Computed values

Crystal; Space group; experimental value; Method; Remark; top zone-centre optical mode [1/cm]
MgTi2O5; Cmc21; MgTi2O5 (alloy, Cmcm): highest zone-centre phonon = 784.4 cm⁻¹ (Raman); r2SCAN; without LO-TO splitting; 806
SrCaY4S8; R3m; -; r2SCAN+rVV10; without LO-TO splitting; 341
Ba3O8Ta2; R-3m, No. 166; -; r2SCAN; "has imaginary modes; without LO-TO splitting"; 879
Ba2GaSbS5; Pnma; -; r2SCAN+rVV10; without LO-TO splitting; 387
BaF5Rh; P2_12_12_1, No. 19; -; r2SCAN; without LO-TO splitting; 595
CuS4Zr2; Fd-3m, No. 227; -; r2SCAN; without LO-TO splitting; 376
AgC3O2N4H3; P-1; -; r2SCAN+rVV10; without LO-TO splitting; 3216
lead sesquioxide; Pnma, No. 62; -; r2SCAN; "has imaginary modes; without LO-TO splitting"; 571